First-principles data

Compound; Space group; System; Functional; Remark; Magnetic moment [μB per atom]; measured
cubic FeF3; Pm-3m; 90-degree spiral spin configuration; HSE; -; 0.0; -
HfMnPt2; P4/mmm; -; LDA (VWN); -; 0.7; -
CaFeOTe; P21/m; +1% biaxial strain in the (001) plane; HSE; -; 0.0; -
OsTlBr6; R-3m; +1.5% uniaxial strain along [11-20]; GGA-PBEsol; -; 0.0; -
trigonal RbFeGaF6; P312; [0001]–[1-100] shear strain: +2.4%; PBEsol+SOC; -; 0.4; -
orthorhombic MnPt2Al; Cmmm; biaxial ε∥ = +2%, (010) plane; GGA-PBEsol; not the ground state; 1.0; -
CuSeO3; P21/m; on the lattice of AgSeO3; GGA-PBEsol; -; 0.1; unstrained CuSeO3 (Pnma): saturation moment per atom 0.14 μB (powder, magnetometry)
trigonal MnZnS2; P3m1; (10-11)-layered antiferromagnetic order; GGA-PBEsol; -; 0.0; -
CuMn2InS4; I-42m; -; r2SCAN+rVV10; -; 0.0; -
Tl2MnSnTe4; I-42m; +2% biaxial strain in the (001) plane; BLYP; -; 0.0; -
Sr2CoPd3Al4; P-4m2; on the lattice of Sr2CoPd3Ga4; MS-PBEl; -; 0.1; -
MoVSeTe3; P3m1; -; optB86b-vdW; -; 0.1; -
rhombohedral K2MnGeF6; R-3; ↑↑ spin arrangement; HSE; -; 0.5; -
CrBiTe2; R-3m; -; GGA-PBEsol; -; 0.0; -
trigonal InSnCrCl6; P3; [1-100]–[11-20] shear strain: +3%; HSE; -; 0.3; -
tetragonal Nb3Co; P4/mmm; lattice parameters set to Nb3Ru values; GGA-PBEsol; -; 0.2; -
tetragonal Y2Ni3MnGe4; P-4m2; -; MS-PBEl; -; 0.3; -
triclinic C12H16Cl2CuN4O2; P-1; -; r²SCAN; -; 0.0; -
monoclinic Nb2CoSb; P2_1/m; -; optPBE-vdW; -; 0.2; -
NdPd2Sn2; I4/mmm; -; HSEsol; doubtful: the run may have ended in a false, metastable or unconverged electronic or spin state; 0.8; -
cubic Sr2MnNbO6; Fm-3m; -; WC; -; 0.4; -
Fe3Co2PdNi6; Pmm2; -; GGA-PBEsol; -; 1.3; -
trigonal SrIr2O6; P-31m; -; LDA; -; 0.2; -
MoVPt2Te8; P2; -; HSE; doubtful; 0.0; -